Computed values

compound  symmetry  system  functional  remark  average volume per atom [Å^3/atom]  lab value
LiCo2GaO4  C2/m, No. 12  external pressure of 8 GPa  PET-OMAD-S (machine-learned potential)  -  9.0  -
Ti2MoAlC2  P63mc  at 2.5 GPa  r2SCAN meta-GGA  -  12.2  -
ordered Sc0.8In0.2N  I4/mmm, No. 139  -  PET-OMat-S+D3(BJ) (machine-learned potential)  -  11.5  -
Hg3Zn2S3Se2  Cm, No. 8  -  PET-OMat-S (machine-learned potential)  -  25.4  -
TiMoCN  Cm  -  DFT-LDA  -  10.5  -
LiCd2  P6/mmm, No. 191  -  GGA-PBEsol  -  19.9  -
Ti2MoRu3  P4/mmm, No. 123  -  GGA-PBEsol  -  14.2  -
ordered Mg0.25Zn0.75O  Cm, No. 8  -1% strain applied along the [001] axis  SevenNet-l3i5 (machine-learned potential)  -  12.3  -
Mo2IrCu  Pmm2, No. 25  external pressure of 6 GPa  GGA-PBEsol  -  13.7  -
cubic potassium tantalate  -  -  SevenNet-l3i5 (machine-learned potential)  -  13.1  volume = 12.69 Å³/atom (298 K, diffraction)
Sr3Ru2SnO9  Cmmm, No. 65  -  MACE-MPA-0 (machine-learned potential)  -  13.1  -
Ge2C  P-3m1, No. 164  -  GFN1-xTB (tight binding)  -  17.8  -
In2AlAs3  P3m1, No. 156  -  GGA-PBEsol  -  26.3  -
Pb2O3 (lead sesquioxide)  Cmcm, No. 63  -2% strain applied along the [100] axis  GGA-PBEsol  -  15.0  unstrained Pb2O3 (P21/c): volume = 15.28 Å³/atom (diffraction)
Ca3Ag3AsP2  P3, No. 143  -  r2SCAN meta-GGA  -  20.4  -
AuCuSn  I4/mmm  -  PBEsol+D3(BJ)  -  17.0  -
Ta2NbN3  P-6, No. 174  under biaxial strain of +2% in the (10-10) plane  GGA-PBE  -  11.8  -
Mn3Ni3Sn2  Pm, No. 6  +1.2% strain applied along the [100] axis  MACE-MPA-0 (machine-learned potential)  -  14.3  -
Na3SbS4 (sodium thioantimonate)  I-43m, No. 217  -  GGA-PBE  -  24.0  Na3SbS4 (P-421c): volume = 23.39 Å³/atom (diffraction)
WReO6  P4/mmm  -  GGA-PBE  -  13.7  -
ZnHgSeTe  Pmm2  +4.5% biaxial strain in the (001) plane  PET-MAD-S 1.6+D3(BJ) (machine-learned potential)  -  29.1  -
Y3AlO6  Cm  at 4 GPa  PET-OMat-S (machine-learned potential)  -  13.8  -
InGaPSb  P3m1, No. 156  -  DFT-LDA  -  26.3  -
CdGeAs4P2  P-6m2  at 3 GPa  PET-OMAD-S (machine-learned potential)  -  18.2  -
AlBiO3  R-3  +1.2% biaxial strain in the (0001) plane  PBEsol+D3  doubtful: it relaxed to a cell whose proportions differ from the given one's by over 8%  13.0  -
Pb2HfSnO6  P4/mmm  -  GGA-PBE  -  14.2  -
Gd3Pt2Al2  Pbcm, No. 57  -  PBE+U  -  22.7  -
WO3  Pm-3m  -  GGA-PBE  -  14.1  WO3 (P21/c): volume = 13.22 Å³/atom (diffraction)
ordered Si0.5Ge0.5  Cm, No. 8  +0.8% strain applied along the [010] axis  Tersoff (force field)  -  21.4  -
ordered Sc0.5Al0.5N  R3m, No. 160  -  LAK  -  12.7  -
Sc5Al2P7  C2/m  +2% biaxial strain in the (010) plane  PET-OMAD-S (machine-learned potential)  -  18.2  -
TiSeTe  P-3m1  -  PBE+D3(BJ)  -  23.5  -